Simulation summary

ordered W0.5Mo0.5Te0.5Se1.5 (space group P1), -1% uniaxial strain along [001] by rVV10 (remark: doubtful: it relaxed to a cell whose proportions differ from the given one's by over 8%) → mean atomic volume 22.6 Å³/atom
ordered Si0.5Ge0.5 (space group P6_3/mmc) by GFN1-xTB (tight binding) → mean atomic volume 18.6 Å³/atom
Al (space group Fm-3m), at 12 GPa by revTPSS → mean atomic volume 14.4 Å³/atom; vs measured: Al (Fm-3m) at ambient pressure: volume 16.60 Å³/atom (diffraction)
Ti2Ag (space group I4/mmm), at 1.5 GPa by EAM (force field) → mean atomic volume 17.6 Å³/atom
MnSeO4 (space group Cmcm) by MACE-MPA-0 (machine-learned potential) (remark: not the ground state) → mean atomic volume 14.2 Å³/atom; vs measured: MnSeO4 (Pnma): volume 13.39 Å³/atom (diffraction)
CaIn2 (space group Fd-3m) by SCAN → mean atomic volume 26.3 Å³/atom
Mg3MnO4 (space group C2/m), -1.5% uniaxial strain along [001] by rigid-ion Morse (force field) → mean atomic volume 9.8 Å³/atom
VTaSi2 (space group Pmmm) by LDA → mean atomic volume 13.8 Å³/atom